First-principles data

* hexagonal InNi2 (#194): MS2 (remark: doubtful: it includes the strain energy of another functional's geometry) enthalpy of formation 0.01 eV per atom
* Ag2InSb (Pmma): MACE-MPA-0 (machine-learned potential) enthalpy of formation 0.02 eV per atom
* hexagonal cadmium telluride: PBEsol calculated minimum vertical band gap 0.684 eV; vs experiment: CdTe (P63mc): band gap 1.47 eV (film, UV-Vis absorption)
* ordered CaCl0.4Br1.6 (#85): PET-MAD-S 1.6 (machine-learned potential) enthalpy of formation -2.46 eV per atom